Calculated properties

formula & space group & system & lab value & theory & result \\
\hline
Sn$_{2}$K$_{2}$S$_{3}$ (010) surface & P2$_{1}$/c & - & - & r2SCAN+rVV10 & IP 2.93 eV \\
Bi$_{3}$Sr$_{4}$ (310) surface & I$\bar{4}$3d & - & - & DFT (PBEsol) & specific surface energy 0.56 J/m2 \\
cubic antiperovskite BiCa$_{3}$N & - & - & volume 23.36 Å³/atom (diffraction) & r2SCAN+rVV10 & V/N 23.0 A^3/atom \\
ScTi2N2 & C2/m & (20-1) surface & - & DFT (r2SCAN) & specific surface energy 2.13 J/m2 \\